Calculated properties

We ran r2SCAN+U on Ca2CrMoO6 [C2/m] and found that its ΔEf is -2.72 eV/atom.
We ran DFT-r2SCAN on KAuHg3 [Cmcm] and found that its bulk modulus B is 29 GPa.
When Fe4CoAl2 [R-3m] is calculated with DFT-r2SCAN, the largest atomic magnetic moment is 2.69 μB, the magnetic polarization J is 1.50 T, the magnitude of the spin polarisation P at the Fermi energy is 31 % and the energy of the lowest non-ferromagnetic order relative to the ferromagnetic state is 37 meV per magnetic atom.
We ran r2SCAN+rVV10 on telluronevskite (Bi3TeSe2) [P-3m1] and found that its mean atomic volume is 31.6 Å^3/atom.
When TaV5C6 [C2/m] is calculated with DFT-r2SCAN, the net spin moment is 0.00 Bohr magnetons per atom.
We ran DFT-r2SCAN on La2AlN3 [C2/c] and found that its bulk modulus B is 134 GPa.
When MgZr3Ni8 [R3m] is calculated with DFT-r2SCAN, the mean atomic volume is 13.4 Å^3/atom.
We ran DFT-r2SCAN on NaBa3O [Amm2] and found that its mean atomic volume is 47.2 Å^3/atom.
When AgIn2SbTe2 [I-4m2] is calculated with DFT-HSE06, the calculated lowest direct bandgap is 0.47 eV, the crystallographic density Dx is 5.73 g cm⁻³ and the formation energy with respect to competing phases is 9 meV atom⁻¹.
When Al16Ti7OsO40 [Fmm2] is calculated with DFT-r2SCAN, the ΔEf is -3.16 eV/atom.
When the point defect V_{O} in TiO2-II is calculated with the study of a defect in HSE06 (with r2SCAN's lattice and size correction), the HSE06-calculated depth of the deepest anion vacancy defect level, measured from the nearer of the VBM and CBM is 0.67 eV.
We ran DFT-PBEsol on a (012)-oriented surface of Sc2Au [Pnma] and found that its WF is 3.44 eV.
When a (221)-oriented surface of B2 HfCo is calculated with DFT-r2SCAN, the surface energy per unit area is 2.49 J m⁻².
When TlCdI3 [Pnma] is calculated with DFT-r2SCAN, the net spin moment is 0.00 Bohr magnetons per atom.
When a (100)-oriented surface of TaV5C4 [C2/m] is calculated with DFT-r2SCAN, the surface energy per unit area is 2.10 J m⁻².
When Mg2HgTe3 [Cc] is calculated with DFT-r2SCAN, the formation energy E_f of the most favorable swap defect between two different elements is -0.02 eV.
When a (131)-oriented surface of CuAu4Ga [Cmmm] is calculated with DFT-r2SCAN, the H adsorption energy (r2SCAN) is -0.05 eV, the S adsorption energy (r2SCAN) is -0.95 eV and the r2SCAN-calculated ΔΔE_ads(H − S) is 0.90 eV.
When Hf3C2Sb [P63/mmc] is calculated with DFT-r2SCAN, the shear modulus is 93 GPa and the Young modulus is 237 GPa.
When a (001)-oriented surface of Ag2HgGeTeSe3 [Cm] is calculated with the study of adsorption in HSE06+D4 (starting from r2SCAN+rVV10's structures), the oxygen adsorption energy E_ads at the HSE06-D4 level is 1.69 eV.
When the point defect N_{O} in corundum (Al2O3) is calculated with the study of a defect (r2SCAN, along one configuration coordinate), the Huang–Rhys parameter S of the defect center is 16.8 and the width of the acceptor-related luminescence band at room temperature is 0.825 eV.
When a (211)-oriented surface of MgHg2 [I4/mmm] is calculated with DFT-r2SCAN, the WF is 4.02 eV.
We ran r2SCAN+rVV10 on CuAlSnS4 [P4122] and found that its ΔEf is -0.80 eV/atom.
We ran DFT-r2SCAN on RbMg(CO3)F [P-62m] and found that its ΔEf is -2.45 eV/atom.
We ran DFT-r2SCAN on KCdCl3 [Pnma] and found that its ΔEf is -1.75 eV/atom. In experiments on it, the formation enthalpy is -844.7 kJ/mol (298 K, quoted from Glushko's handbook).